{"compound": "GeSiN2O", "space_group": "Cc, no. 9", "system": "[010] axis strained uniaxially by -1%", "method": "GLLB-SC", "electron effective mass [m_0]": 0.44}
{"compound": "Al6P5As", "space_group": "C222, no. 21", "method": "GFN1-xTB (tight binding)", "Debye temperature ΘD from the average sound velocity [K]": 453.5}
{"compound": "Ti2Cd", "space_group": "I4/mmm", "system": "on the lattice of Hf2Cd", "method": "PBE", "lowest Γ-point phonon frequency excluding acoustic modes (imaginary reported as negative) [cm⁻¹]": 70.32}
{"compound": "CSi3", "space_group": "P-4m2, no. 115", "method": "GFN1-xTB (tight binding)", "lowest Γ-point phonon frequency excluding acoustic modes (imaginary reported as negative) [cm⁻¹]": 181.5}
{"compound": "In8Se5S3", "space_group": "P3m1", "method": "PBEsol+D3", "remark": "doubtful: the gap is so narrow that the bands may be inverted", "electron effective mass [m_0]": 0.07}
{"compound": "TaVSe5", "space_group": "Pm, no. 6", "system": "(001) plane strained biaxially by +2%", "method": "PBE+D3(BJ)", "remark": "doubtful: the gap is so narrow that the bands may be inverted", "electron effective mass [m_0]": 1.74}
{"compound": "Ag2CO3", "space_group": "C2/m", "observed": "Ag2CO3 (P21/m): volume = 12.57 Å³/atom (diffraction)", "method": "PBE", "mean atomic volume [Å3/atom]": 14.0}
{"compound": "MgZn5Se3Te3", "space_group": "P3m1, no. 156", "method": "PBEsol", "volumetric mass density [g/cc]": 5.204, "mean nearest-neighbour distance [Å]": 2.501, "a [Å]": 4.170, "length of lattice vector c [Å]": 20.57, "mean distance d_avg of the 4 nearest atoms from the Zn site [Å]": 2.551}